We ran PBEsol on ordered Hf$_{0.25}$Zr$_{0.75}$S$_2$ (Pmm2) (remark: doubtful) and found that its directionally averaged hole effective mass (harmonic mean) is 0.349 m0.

We ran LDA on SnGe3SeTe3 (Cm) (+2% biaxial strain in the (001) plane, other dimensions held) and found that its directionally averaged hole effective mass (harmonic mean) is 0.323 m0.

When Sc3SbSeTe5 (Cm) is calculated with PBE, the directionally averaged hole effective mass (harmonic mean) is 0.371 m0.

We ran PBEsol on alpha-lithium gallate (R$\bar{3}$m) (uniaxial strain ∥ [11$\bar{2}$0]: +2.4%) (remark: doubtful) and found that its directionally averaged hole effective mass (harmonic mean) is 1.606 m0.

We ran mBJ on GaB$_2$N$_2$P (Amm2) and found that its directionally averaged hole effective mass (harmonic mean) is 0.816 m0.

When CsSrCl3 (Cmcm) (-0.75% biaxial strain in the (100) plane) is calculated with PBEsol+D3(BJ) (remark: doubtful: it relaxed to a cell whose proportions differ from the given one's by over 8%), the directionally averaged hole effective mass (harmonic mean) is 1.496 m0, the elastic strain energy is 0.581 meV atom⁻¹ and the avg. in-plane stress (+ = tension) is -0.423 GPa.

We ran GLLB-SC on Ge3Si3N8 (P31c) (+3% biaxial strain in the (0001) plane) (remark: doubtful) and found that its directionally averaged hole effective mass (harmonic mean) is 1.327 m0.

We ran PBE on titanium tungsten oxide (TiWO$_5$) (Pmc2$_1$) (remark: doubtful) and found that its directionally averaged hole effective mass (harmonic mean) is 3.903 m0.

When scheelite hafnium germanate is calculated with mBJ (remark: doubtful), the directionally averaged hole effective mass (harmonic mean) is 1.669 m0.

We ran WC on ordered Ga$_{0.8}$Al$_{0.2}$As (I$\bar{4}$) and found that its directionally averaged hole effective mass (harmonic mean) is 0.091 m0.

When Ga3Al5N8 (Cm) (-1.5% biaxial strain in the (001) plane, other dimensions held) is calculated with PBE, the directionally averaged hole effective mass (harmonic mean) is 0.658 m0.

When CsKO (F-43m) is calculated with WC, the directionally averaged hole effective mass (harmonic mean) is 2.107 m0.

When ScGe$_2$SbTe$_5$ (P3m1) is calculated with LDA, the directionally averaged hole effective mass (harmonic mean) is 0.136 m0.

We ran GFN1-xTB (tight binding) on 3R-MoSe2 (R3m) (+1.5% biaxial strain in the (0001) plane, other dimensions held) (remark: doubtful: it relaxed to a cell whose proportions differ from the given one's by over 8%) and found that its directionally averaged hole effective mass (harmonic mean) is 1.304 m0, its elastic strain energy is 4.450 meV atom⁻¹ and its avg. in-plane stress (+ = tension) is 2.278 GPa. Experiment gives MoSe2 (P63/mmc) a hole mass of 0.6 m_e (monolayer, 80 K, micro-ARPES).

We ran PBEsol+U on HfZrGe2O8 (P2) (remark: doubtful) and found that its directionally averaged hole effective mass (harmonic mean) is 2.507 m0.

When gamma-silicon nitride is calculated with PBEsol (remark: doubtful), the directionally averaged hole effective mass (harmonic mean) is 0.780 m0.